First-principles data

SmCsGeSe₄ (P2₁2₁2₁), on the r2SCAN+rVV10 structure by CAM-B3LYP (remark: 4f levels left out) => theoretical VBM–CBM gap 5.2 eV; vs observed: band gap 2.2 eV (orthorhombic)
Pb₄V₂O₂₁Se₆ (Fdd2) by HSE => a-axis lattice constant 12.468 Å, cell parameter along the b axis 25.670 Å, lattice parameter c 13.298 Å; vs observed: a = 12.215, b = 25.029, c = 13.015 Å (296 K, diffraction, on the paper's own axes)
inverse spinel TiFe₂O₄ (Imma) by GGA-PBEsol => cell volume per atom 10 Å3/atom; vs observed: TiFe2O4 (Fd-3m): volume 11.14 Å³/atom (diffraction)
delafossite InAgO₂ by rVV10 => a-axis lattice constant 3.338 Å, lattice parameter c 19.199 Å; vs observed: a = 3.277, c = 18.878 Å (diffraction)